Formula & Symmetry & Case & experiment & Method & Result \\
\hline
hafnium chromium silicide (HfCrSi) & #62 & - & - & r2SCAN meta-GGA & largest atomic moment 2.52 μB; magnetisation 0.00 T; size of the spin polarisation at Fermi level 0.0 %; lead of parallel spins over the best other order -220 meV per magnetic atom \\
HoPrO2Te & #107 & - & - & r2SCAN meta-GGA & formation energy -3.2 eV per atom \\
KZnScS3 & Cmcm & - & - & r²SCAN+rVV10 & net magnetic moment 0.0 μB per atom \\
ThHg2 & P63/mmc & - & - & linear response in PBEsol & electron-phonon coupling λ 0.29 \\
Ta-Tc-Ru compound Ta2TcRu & #225 & - & - & r2SCAN meta-GGA & net magnetic moment 0.0 μB per atom \\
Hf-Mn-Rh compound HfMnRh2 & #225 & - & - & r2SCAN meta-GGA & volume 16 Å³ per atom \\
Hg4B4O8·H2O & #5 & - & - & G0W0@r²SCAN & calculated excess of the least direct gap over the band gap by G0W0, before the exciton 0.03 eV \\
NaOCN & #160 & - & formation enthalpy -405 kJ/mol (298.15 K, critically evaluated thermochemical data) & r2SCAN meta-GGA & formation energy -1.0 eV per atom \\
Zn3Ca3Te2O12 garnet & - & - & - & r2SCAN meta-GGA & density 5.10 g/cm³; energy above competing phases -59 meV/atom; cohesive energy 4.57 eV/atom \\
HfTaAlC & P-6m2 & - & - & DFT (PBEsol) & resistivity at 300 K 26 μΩ cm \\
SO3ClF & #4 & - & - & r²SCAN+D4 & density 2.16 g/cm³; energy above competing phases 78 meV/atom \\
Ca-Ga compound CaGa4 & #139 & - & - & r2SCAN meta-GGA & density 5.34 g/cm³; energy above competing phases -26 meV/atom; cohesive energy 3.11 eV/atom; states at Fermi level 0.15 per eV per atom \\
La2PI2 & #164 & - & - & linear response in PBEsol & electron-phonon coupling λ 0.21 \\
ThO4C & #38 & - & - & r²SCAN+rVV10 & lowest optical vibration 149 cm⁻¹; highest vibration at Γ, with the longitudinal shift 1606 cm⁻¹; total width of the hyperbolic ranges 602 cm⁻¹ \\
cerium nickel silicide (CeNiSi2) & #63 & - & - & r2SCAN meta-GGA & volume 17 Å³ per atom \\
NaMn2As2 & I4/mmm & - & - & r2SCAN meta-GGA & formation energy -0.5 eV per atom \\
MoFe2B4 & Immm & - & - & r2SCAN meta-GGA & formation energy -0.3 eV per atom \\
LiAuSb & F-43m & - & - & r2SCAN meta-GGA & calculated band gap 0.0 eV \\
potassium technetium oxide (KTcO3) & #221 & - & - & r2SCAN meta-GGA & formation energy -1.8 eV per atom \\
rubidium palladium hydride (Rb3PdH3) & #123 & - & - & r²SCAN+rVV10 & volume 24 Å³ per atom \\
CaNH & #160 & - & - & optB86b-vdW & density 2.74 g/cm³; energy above competing phases 36 meV/atom \\
GaLiGeSe4 & #82 & - & - & r²SCAN+rVV10 & volume 24 Å³ per atom \\
RbBeSb & P63/mmc & temperature: 300 & - & PET-MAD, anharmonic (SCPH), on a structure that the potential relaxed and DFT didn't & lowest static frequency in the superlattice at 300 K by SCPH in a learned potential 25 cm⁻¹; static frequency of the softest mode that doubles the cell at 300 K by SCPH in a learned potential 25 cm⁻¹; anharmonicity σ at 300 K by SCPH in a learned potential 0.22; vibrational free energy at 300 K by SCPH in a learned potential -28.0 meV per atom; temperature from which it is stable by SCPH in a learned potential 0.0 K \\
gallium aluminum oxide (Ga4Al2O9) & #12 & - & - & an optimally tuned hybrid with spin-orbit coupling & calculated band gap 6.1 eV \\
KInSe2O8 & #148 & - & - & HSE06 hybrid DFT & calculated band gap 4.9 eV \\
potassium tin iodide (K2SnI4) & #12 & gap: HSE06, wavelength: 589, thickness: 500 & - & r2SCAN meta-GGA & calculated Kane energy of the transition across the least direct gap 1.25 eV \\
InCsBr2Cl & #139 & - & - & r²SCAN+rVV10 with independent particles and HSE06's gap & electronic permittivity by independent particles 4.63; spread of the onset of absorption between polarisations 0.00 eV; absorption coefficient at 589 nm 0.00 per μm \\
potassium titanium bismuth telluride (KTi3Bi3Te) & #166 & - & - & r2SCAN meta-GGA & root-mean-square Fermi velocity 3.34 10⁵ m/s; ratio of the middle to the lowest plasma frequency 5.3 \\
cesium sodium copper arsenide (CsNa2Cu3As2) & #166 & - & - & an independent-particle absorption spectrum (r²SCAN+rVV10, shifted to HSE06's gap) & birefringence at 589 nm 1.147; refractive index at 589 nm 4.06; calculated height of the onset of absorption above the band gap 0.01 eV \\
lutetium yttrium telluride (LuYTe3) & #148 & - & - & r²SCAN+rVV10 & volume 34 Å³ per atom \\
sodium barium strontium nitride (Na3BaSrN) & #156 & - & - & r2SCAN meta-GGA & resistivity at 300 K 10 μΩ cm \\
Ca-Lu-Pd compound CaLu2Pd3 & #123 & - & - & r2SCAN meta-GGA & formation energy -0.9 eV per atom \\